Simulation summary

## ScSbFe2O6 in R3, rhombohedral
PET-OMat-S (machine-learned potential) results
remark: not the ground state
cell volume per atom: 11.7 Å^3/atom

## PbTlYI6 in P312, trigonal
PBEsol results
cell volume per atom: 44.1 Å^3/atom

## ZrMgN2 in R-3m, rhombohedral
PBEsol results
cell volume per atom: 11.3 Å^3/atom

## InAgCu3 in Cm, monoclinic, at 5 GPa
vdW-DF3-opt1 results
cell volume per atom: 13.8 Å^3/atom

## SnLi2MgTe4 in I-4, tetragonal, at 2 GPa
r2SCAN results
cell volume per atom: 30.9 Å^3/atom

## tetragonal thallium indium ditelluride, at 6 GPa
HSE06 results
cell volume per atom: 28.4 Å^3/atom
lab value: TlInTe2 (I4/mcm) at ambient pressure: volume 32.28 Å³/atom (diffraction)

## AuKSi2 in P4/mmm, tetragonal
optPBE-vdW results
cell volume per atom: 41.5 Å^3/atom

## AgLiO in F-43m, cubic
MS-PBEl results
cell volume per atom: 13.1 Å^3/atom